DFT results

Calculations on In<sub>3</sub>Al<sub>4</sub>As<sub>4</sub>Bi<sub>3</sub> (R3m) (at a pressure of 4 GPa) with PBEsol yield a V/N of 27 A^3/atom.

With SevenNet-0 (machine-learned potential), we obtain for Ni<sub>3</sub>Hf<sub>2</sub>Y<sub>2</sub> (R-3m) a V/N of 20 A^3/atom.

With r2SCAN+D3(BJ), we obtain for PtTiNb2S8 (P3m1) a V/N of 19 A^3/atom.

When unstrained ZnS (8-layer polytype, P63mc) is measured, the volume is 19.71 Å³/atom (diffraction). Calculations on zinc sulphide (ZnS) (P3m1) ((11-20)-plane biaxial strain: -1.6%) with Stillinger-Weber (force field) yield a V/N of 20 A^3/atom.

Calculations on Ga<sub>4</sub>InCu<sub>2</sub> (C2/m) with SOGGA yield a V/N of 17 A^3/atom.

Calculations on Ag<sub>2</sub>LiPt<sub>9</sub> (P-3m1) ((0001)-plane biaxial strain: -0.8%) with PBEsol yield a V/N of 15 A^3/atom.

Calculations on SnGeO2 (Pc) (+0.5% biaxial strain in the (010) plane) with r2SCAN+rVV10 yield a V/N of 17 A^3/atom.

Calculations on rock salt aluminium phosphide with HSE06 yield a V/N of 16 A^3/atom.